First-principles data

Compound & Space group & Case & Theory & Remark & Result & experiment \\
\hline
TaNbRu$_2$ & P4/mmm & - & DFT-PBEsol & - & lowest optical phonon at the zone centre (negative if imaginary) 110.8 cm⁻¹ & - \\
SnSi$_4$C$_2$Ge$_3$ & Cm & +2% [001] uniaxial strain, lateral dimensions fixed & GFN1-xTB (tight binding) & - & density of states within about 0.2 eV of the Fermi level 0.163 states/eV per atom; energy relative to the unstrained cell 4.647 meV/atom; uniaxial stress, positive in tension 4.118 GPa & - \\
In6GaAlN8 & Pm & - & PBE0@PBE & - & computed smallest direct gap 1.681 eV & - \\
InI & - & nanosheet, biaxially strained in plane by +0.8% & DFT-PBEsol & - & mean distance to the nearest neighbour 3.157 Å; height between the outermost atoms 3.428 Å; shortest distance from In to its first shell of neighbours 3.157 Å; longest distance from In to its first shell of neighbours 3.408 Å & - \\
Hg5Se2Te3 & R3m & +3% biaxial strain in the (001) plane & DFT-r2SCAN & - & energy relative to the unstrained cell 13.35 meV/atom; mean in-plane stress, positive in tension 2.032 GPa & - \\
Fe$_3$NiB$_4$ & Imm2 & - & DFT-PBEsol & - & density of states within about 0.2 eV of the Fermi level 0.532 states/eV per atom; spin polarisation near the Fermi level -54.89 %; largest spin moment on one atom 1.345 μB & - \\
CsCl-type TaW & - & - & PET-OMat-S (machine-learned potential) & - & bulk modulus 236 GPa & - \\
Hf$_2$N$_2$ClBr & Pmm2 & - & PBE+D3(BJ) & - & density 6.903 g/cm³; mean distance to the nearest neighbour 2.302 Å; lattice constant a 3.514 Å; lattice constant b 4.112 Å; lattice constant c 8.330 Å; mean distance from the Hf site to its 4 nearest neighbours 2.125 Å & - \\
WO3 & Pm-3m & +1.6% biaxial strain in the (001) plane & DFT-r2SCAN & - & energy relative to the unstrained cell 14.15 meV/atom; mean in-plane stress, positive in tension 10.27 GPa & - \\
WMo$_3$S$_8$ & Pmm2 & - & r²SCAN+D3(BJ) & - & lattice constant a 3.169 Å; lattice constant b 12.34 Å; lattice constant c 5.490 Å; density 5.632 g/cm³; mean distance to the nearest neighbour 2.400 Å; shortest distance from W to its first shell of neighbours 2.397 Å & - \\
Cd$_2$AsI & P-6m2 & - & DFT-r2SCAN & - & volume 27.4 Å³/atom & - \\
Sn2GeSi5 & Cm & - & DFT-PBE & - & bulk modulus 66 GPa & - \\
LiGa$_2$ & Fm-3m & - & RPBE & without LO-TO splitting & top optical phonon 380 cm-1 & - \\
Ni$_6$BGa$_2$ & P-62m & - & MACE-MPA-0 (machine-learned potential) & without LO-TO splitting & top optical phonon 539 cm-1 & - \\
AlGaCO & R3m & P = 20 GPa & RPBE & without LO-TO splitting & top optical phonon 757 cm-1 & - \\
ZrTaNbSi$_6$ & P2 & - & DFT-PBE & - & energy of formation -0.54 eV/atom & - \\
ZnSnAsSb & R3m & -1% uniaxial strain along [1-100] & PET-OMAD-S (machine-learned potential) & - & energy relative to the unstrained cell 0.607 meV/atom; uniaxial stress, positive in tension -0.707 GPa & - \\
GdBi & Fm-3m & (111) plane strained biaxially by +1.6%, remaining dimensions unchanged & r²SCAN+D4 & doubtful & density of states within about 0.2 eV of the Fermi level 0.091 states/eV per atom; spin polarisation near the Fermi level 57.65 % & - \\
PbFCl & F-43m & on the lattice of BaFCl & HSE06@PBE & - & computed band gap 5.02 eV & unstrained PbFCl (P4/nmm): band gap = 5.2 eV (single crystal, reflection spectroscopy) \\
Sr2IrNiO6 & I4/m & at 4 GPa & optB88-vdW & - & net moment 0.48 μB/atom & - \\
hexagonal graphite (C) & - & +2% (0001) biaxial strain & rVV10 & - & volume 9.3 Å³/atom & unstrained C (P63/mmc): volume = 8.82 Å³/atom (diffraction) \\
Cr$_3$FeO$_6$ & R3 & (0001) plane strained biaxially by -3%, remaining dimensions unchanged & DFT-PBEsol & - & largest spin moment on one atom 3.911 μB & - \\
BaSrTiZrO$_6$ & F-43m & -0.8% (001) biaxial strain & DFT-PBEsol & - & mean electron mass 0.58 m_e & - \\
TaNbCo$_6$ & P-6m2 & +1.2% (0001) biaxial strain & DFT-PBEsol & - & density of states within about 0.2 eV of the Fermi level 0.973 states/eV per atom; energy relative to the unstrained cell 5.439 meV/atom; mean in-plane stress, positive in tension 6.205 GPa & - \\